Simulation summary

Task: estimate the DFT-PBEsol result for K2ZnSnSeTe3 in Cm.
Answer: volume 34.3 Å³/atom

Q: What does r²SCAN+rVV10 give for MgGeZn2SO3 in Pmm2?
A: The volume is 16.2 Å³/atom.

Task: estimate the PET-OMat-S (machine-learned potential) result for Rb2H2Te in C2/c.
Answer: volume 31.9 Å³/atom

Task: estimate the DFT (r2SCAN) result for the zinc yttrium gallium silicide Zn2Y6Ga3Si in I4mm.
Answer: volume 22.4 Å³/atom

When unstrained Zr3N4 (I-43d) is measured, the volume is 10.94 Å³/atom (diffraction).
Task: estimate the DFT-PBEsol result for c-zirconium(IV) nitride (+0.5% equibiaxial strain in (110)).
Answer: volume 10.8 Å³/atom

Task: estimate the DFT-PBEsol result for VCo2Zn intermetallic in P4/mmm.
Answer: volume 11.3 Å³/atom

Task: estimate the PET-OMat-S+D3(BJ) (machine-learned potential) result for N2S3O2 in C2/c (at a pressure of 6 GPa).
Answer: volume 13.0 Å³/atom

Q: What does DFT-PBEsol give for ordered Mg0.5Cd0.5S in R3m (uniaxially strained by -0.5% along [0001])?
A: The volume is 23.6 Å³/atom.

Q: What does MACE-MPA-0 (machine-learned potential) give for the zinc thallium tin phosphide ZnTl2SnP4 in I-42m?
A: The volume is 25.4 Å³/atom.

Q: What does DFT (r2SCAN) give for BaSWO6 in P3?
A: The volume is 15.7 Å³/atom.

Q: What does DFT-PBEsol give for ordered AlP0.8As0.2 in I-4m2 (at a pressure of 3 GPa)?
A: The volume is 20.2 Å³/atom.

Q: What does DFT-PBEsol give for AgCuCdGeSe4 in I-4?
A: The volume is 24.1 Å³/atom.

Task: estimate the MACE-MPA-0 (machine-learned potential) result for the yttrium tantalum sulfide Y3TaS7 in Cmcm.
Answer: volume 23.1 Å³/atom

Q: What does rVV10 give for carbon disulfide in R-3c?
A: The volume is 25.2 Å³/atom.

Measurements on RbYS2 (R-3m) find a volume of 26.95 Å³/atom (302 K, diffraction).
Q: What does hybrid DFT (HSE06) give for the rubidium yttrium sulfide RbYS2 in P63/mmc?
A: The volume is 27.3 Å³/atom.

Task: estimate the DFT-PBEsol result for RbCd4P2Bi in R-3m.
Answer: volume 27.3 Å³/atom

Task: estimate the BEEF-vdW result for SnSiGe5C in Cm.
Answer: volume 21.6 Å³/atom

Q: What does DFT (r2SCAN) give for the scandium indium nitride Sc2InN3 in P-3m1 (-2.4% equibiaxial strain in (0001))?
A: The volume is 11.4 Å³/atom.

Task: estimate the DFT-PBEsol result for the francium potassium fluoride FrKF2 in R-3m.
Answer: volume 23.3 Å³/atom

Q: What does optB88-vdW give for lanthanum diselenide in Immm (+2.25% equibiaxial strain in (010))?
A: The volume is 30.6 Å³/atom.

Task: estimate the DFT-PBEsol result for Lu2BiAsO8 in C2 (-2.4% equibiaxial strain in (001)).
Answer: volume 11.7 Å³/atom

In the lab, unstrained HfPtSi (Pnma) shows a volume of 15.91 Å³/atom (diffraction).
Q: What does DFT (r2SCAN) give for HfPtSi in F-43m (+2% uniaxial strain along [001])?
A: The volume is 18.7 Å³/atom.

Task: estimate the DFT (r2SCAN) result for Ca4TeO3 in Pm-3m.
Answer: volume 19.8 Å³/atom

Q: What does MS-PBEl give for antiperovskite La3InO in Pm-3m (at a pressure of 1 GPa)?
A: The volume is 25.7 Å³/atom.